First-principles data

Compound; Symmetry; System; Method; Result; experimental value
WP; I41md; -; r2SCAN; Debye temperature from elastic wave velocities 442.4 K; WP (Pnma): Debye temperature = 472 K (single crystal, calorimetric, low-temperature specific heat)
intermetallic Ru3Co3Ni; R3m, No. 160; +3% uniaxial strain along [0001]; MACE-MPA-0 (machine-learned potential); "strain energy per atom 11.78 meV atom⁻¹; uniaxial tensile stress (negative in compression) 9.866 GPa"; -
SnCSi6; P-42m, No. 111; +2.25% uniaxial strain along [001], other dimensions held; RPBE; "strain energy per atom 3.948 meV atom⁻¹; uniaxial tensile stress (negative in compression) 2.970 GPa"; -
Ge2Si; P3m1, No. 156; -; PBE; orientationally averaged effective hole mass (harmonic average) 0.090 mₑ; -